Computed values

In experiments on Cs2NaYCl6 (Fm-3m) at ambient pressure, the volume is 30.97 Å³/atom (diffraction). DFT (PBEsol) gives Cs2NaYCl6 (P4/mmm) (at 8 GPa) a cell volume per atom of 25 Å³ per atom.
In the lab, Ta6Co16Si7 (Fm-3m) shows a = 11.198 Å (Mg6Cu16Si7 type). DFT (PBE) gives Ta6Co16Si7 (Fm-3m) a lattice parameter a of 11.16 Å.
optB88-vdW gives Sr2NbZrO6 (I4/m) a calculated electronic band gap of 0.0 eV.
DFT (PBE) predicts that YScN2 (P4/mmm) has a K_0 of 174 GPa.
PBE+D3(BJ) predicts that CdMgZn2Se4 (P-42m) (under biaxial strain of +2.4% in the (110) plane, other dimensions fixed) has a calculated minimum vertical band gap of 0.977 eV.
MACE-MPA-0 (machine-learned potential) gives TiTaNbCo9 (P4mm) (+1.6% biaxial strain in the (100) plane) a cell volume per atom of 12 Å³ per atom.
GLLB-SC gives smithsonite (ZnCO3) (R-3c) (+1.5% biaxial strain in the (0001) plane) an electron effective mass m* of 0.69 m0.
Experiment gives TiNiSb (F-43m) a volume of 16.87 Å³/atom (diffraction). AM05 gives half-Heusler TiNiSb a cell volume per atom of 17 Å³ per atom.
CHGNet 0.3.0 (machine-learned potential) gives nickel trialuminide (R-3m) ((0001) plane strained biaxially by -1.5%) a cell volume per atom of 14 Å³ per atom.
DFT (PBEsol) gives V2Te3 (R-3) a density of states within about 0.2 eV of the Fermi energy of 1.053 states/eV per atom, an electron spin polarization in an energy window around E_F of 82.63 % and a largest atomic spin magnetic moment of 2.010 Bohr magnetons.
In the lab, Al0.75Ga0.25N (alloy, wurtzite, P63mc) shows a band gap of 5.25 eV (film, 300 K, deep-UV photoluminescence). PBE+D4 gives GaAl3N4 (Pm) a calculated minimum vertical band gap of 3.558 eV.
When TlCl (Pm-3m) is measured, the shear modulus is 9 GPa and the Young's modulus is 24 GPa. DFT (PBE) gives TlCl (Fm-3m) a polycrystalline shear modulus in the Voigt-Reuss-Hill approximation of 7.07 GPa, a Young's modulus (Voigt–Reuss–Hill average) of 18.81 GPa, an elastic constant C11 of 37.41 GPa, an elastic constant C12 of 8.94 GPa and an elastic constant C44 of 4.25 GPa.
When unstrained BaAg2SnS4 (orthorhombic, I222) is measured, the band gap is 1.88 eV (single crystal). hybrid DFT (HSE06) predicts that BaAg2SnS4 (I222) (applied [100]–[010] shear of +6.75%) has a calculated electronic band gap of 1.1 eV.
HSE06@PBE predicts that PbSi5C6 (P3m1) has a calculated minimum vertical band gap of 1.756 eV.
DFT (r2SCAN) predicts that PbCdSSe (P4/mmm) has a lattice parameter a of 4.172 Å, a cell parameter along the c axis of 5.755 Å, a mass density of 7.137 g cm⁻³ and a mean distance to the closest neighbouring atom of 2.878 Å.
DFT (PBE) predicts that trivanadium silicide (Fm-3m) has a density of states within about 0.2 eV of the Fermi energy of 1.269 states/eV per atom and a Fermi velocity averaged over the Fermi surface of 2.007 10⁵ m/s.
DFT (PBEsol) gives CaMgZn4As4 (P2/m) (applied [100]–[010] shear of +0.75%) (remark: without LO-TO splitting) a highest-frequency Γ mode without LO–TO splitting of 232 1/cm.
DFT (PBE) predicts that Li5CdAg6Sn4 (Fmm2) (-3% uniaxial strain along [001]) has a density of states within about 0.4 eV of the Fermi energy of 0.275 states/eV per atom, a strain energy of 3.297 meV/atom and a tension-positive uniaxial stress of -1.797 GPa.
DFT (PBEsol) gives ZrMoGeSi3 (Amm2) a cell volume per atom of 15 Å³ per atom.
DFT (PBE) gives Ag9InSnBi (P3m1) (+2% biaxial strain in the (0001) plane) a density of states within about 0.4 eV of the Fermi energy of 0.341 states/eV per atom, a strain energy of 3.854 meV/atom and a mean biaxial stress (tension positive) of 1.621 GPa.
DFT (PBEsol) gives CsRbSnF6 (P-3m1) (P-3m1 order with 100% unlike pairs) a mass density of 4.614 g cm⁻³, a mean distance to the closest neighbouring atom of 2.221 Å, a lattice parameter a of 6.181 Å and a cell parameter along the c axis of 9.812 Å.
DFT (r2SCAN) gives LiYFeF6 (Cc) a net magnetic moment μ of 0.4 μB/atom.
SevenNet-l3i5 (machine-learned potential) gives Sn2C3Si3 (P3m1) (remark: doubtful: it relaxed to a cell whose proportions differ from the given one's by over 8%) a ΔE_f of 0.5 eV/atom.
DFT (r2SCAN) gives V3Co2NiSi3 (P3m1) (uniaxial strain ∥ [1-100]: -0.8%) (remark: doubtful: the cells may differ in a second way, such as a distortion that only some of them made, so their differences needn't come from the stated change) a density of states within about 0.2 eV of the Fermi energy of 0.263 states/eV per atom, an electron spin polarization in an energy window around E_F of 81.74 %, a largest atomic spin magnetic moment of 0.786 Bohr magnetons, a strain energy of -0.393 meV/atom and a tension-positive uniaxial stress of -1.447 GPa.